| Compound | Space group | Case | lab value | Theory | Remark | Result |
|---|---|---|---|---|---|---|
| Li | #229 | - | bulk modulus 11.1 GPa (polycrystal, 295 K, ultrasonic pulse-echo) | GGA-PBEsol | - | bulk modulus K 14 GPa |
| CdZn5S6 | #160 | - | - | MACE-MPA-0 (machine-learned potential) | - | volume 21.1 Å³ per atom |
| L10 PtMn | - | shear strain of +3% between the [100] and [001] directions | unstrained PtMn (P4/mmm): ordered moment 4.3 μB (powder, for Mn, 295 K, neutron diffraction) | GGA-PBE | - | mean density of states in a window of roughly ±0.4 eV centred on E_F 0.547 states/eV per atom; max. atomic spin moment m_s 3.519 Bohr magnetons; strain energy E_s 4.798 meV per atom; shear stress τ 3.499 GPa |
| Mg3S2Se | #156 | - | - | GGA-PBEsol | - | static dielectric constant 6.9 |
| Li2Na3Ag3Se4 | #8 | - | - | GGA-PBE | - | CBM effective mass 0.21 m0 |
| Y3ScGa2N6 | #47 | - | - | PET-MAD-S 1.6 (machine-learned potential) | - | volume 12.8 Å³ per atom |
| ZrTiP2Cl2 | - | sheet | - | HSE06 hybrid DFT | doubtful | conduction band minimum below the vacuum level 4.50 eV |
| TiHf2S4Se2 | - | 2D sheet | - | HSE06 hybrid DFT | - | valence band maximum below the vacuum level 6.29 eV |
| Pb2ZrNbO6 | #123 | -1.2% uniaxial deformation along [100] | - | GGA-PBE | - | calculated band gap 0.00 eV |
| Ni2GeSi2 | I4/mmm | - | - | MACE-MPA-0 (machine-learned potential) | doubtful: it relaxed to a cell whose proportions differ from the given one's by over 8% | modulus of rigidity (Hill average) 22.30 GPa; polycrystalline Young's modulus (Hill) 62.98 GPa; C11 138.3 GPa; C12 106.5 GPa; C13 100.8 GPa; C33 185.7 GPa |
| Ta2NbN3 | P-6 | +1% biaxial strain in the (10-10) plane | - | PET-OMAD-S (machine-learned potential) | - | volume 11.4 Å³ per atom |
| ordered CdS0.5Se0.5 | #166 | - | - | GGA-PBE | - | enthalpy of formation -0.48 eV per atom |
| MnCo3Cr8O16 | P-4m2 | - | - | PBE+U | - | volume 11.0 Å³ per atom |
| YSc4N5 | #12 | - | - | rev-vdW-DF2 | doubtful: it includes the strain energy of another functional's geometry | enthalpy of formation -2.06 eV per atom |
| WMo6 | #148 | - | - | GGA-PBEsol | - | mean density of states in a window of roughly ±0.2 eV centred on E_F 0.611 states/eV per atom |
| Sn2Ge3SiN8 | #8 | +1.2% uniaxial deformation along [001] | - | GGA-PBEsol | - | calculated band gap 1.05 eV |
| ordered Ga0.5Al0.5N | #160 | - | - | GGA-PBE | - | enthalpy of formation -0.96 eV per atom |
| Ca2Mn2N | #123 | - | - | GGA-PBE | - | volume 19.2 Å³ per atom |
| Sn6O | #163 | - | - | GGA-PBEsol | - | calculated band gap 0.00 eV |
| YRu2P2 | #139 | - | - | GGA-PBE | - | mean density of states in a window of roughly ±0.2 eV centred on E_F 0.377 states/eV per atom |
| Al4PAs2Sb | R3m | +1% uniaxial strain along [0001], other dimensions held | - | GFN1-xTB (tight binding) | - | strain energy E_s 0.877 meV per atom; uniaxial tensile stress (negative in compression) 1.205 GPa |
| Ag2Cu2PBr | #99 | - | - | DFT-LDA | - | enthalpy of formation -0.01 eV per atom |
| Ni3Fe | #225 | - | - | BLYP | doubtful: it includes the strain energy of another functional's geometry | E − E(Pm-3m) 99.05 meV per atom |
| Mn2AsCl | #99 | - | - | DFT-LDA | doubtful: it includes the strain energy of another functional's geometry | enthalpy of formation -0.16 eV per atom |